Calculated properties

1. AgBSnO4 (space group I-4): GW (G0W0 from PBEsol) theoretical Eg 2.43 eV
2. Ba₄TeSe₃ (space group R3̄m): LDA theoretical Eg 1.41 eV
3. GaAl3N4 (space group P-4m2): EV93 theoretical Eg 3.56 eV [experiment: Al0.75Ga0.25N (alloy, wurtzite, P63mc): band gap = 5.25 eV (film, 300 K, deep-UV photoluminescence)]
4. CdSiO₃ (space group Ibam): RS-DDH theoretical Eg 5.70 eV [experiment: CdSiO3 (P21/c): band gap = 5.1 eV (powder, 10 K, synchrotron UV-VUV luminescence excitation edge)]
5. Hf₂TiZr₆Ag₃ (space group Cmmm), biaxial ε∥ = -1.5%, (001) plane: PBEsol theoretical Eg 0.00 eV
6. Al₅As₄Sb (space group I4̄), uniaxially strained by +0.8% along [001]: HSE06 theoretical Eg 1.96 eV
7. GaAl₃Bi₄ (space group P4̄m2), same cell size and shape as GaAl₃Sb₄: GW (G0W0 from HSE06) theoretical Eg 0.63 eV
8. Ca2Ta2O7 (space group Fd-3m), at 5 GPa: HSE06 theoretical Eg 3.81 eV
9. MgZn₂Se₂Te (space group Cm): sX-LDA theoretical Eg 2.16 eV
10. Nb₂C (space group P3̄m1), biaxial ε∥ = +2.4%, (101̄0) plane: AM05 theoretical Eg 0.00 eV [experiment: unstrained NbC0.5 (alloy, orthorhombic): band gap = 0 eV (a metal, no gap)]
11. BiTeI (space group C2/m): RS-DDH theoretical Eg 1.52 eV [experiment: BiTeI (trigonal layered ambient-pressure phase, P3m1): band gap = 0.38 eV]
12. Zn₂CdO₃ (space group Cmc2₁): HSE06 theoretical Eg 1.87 eV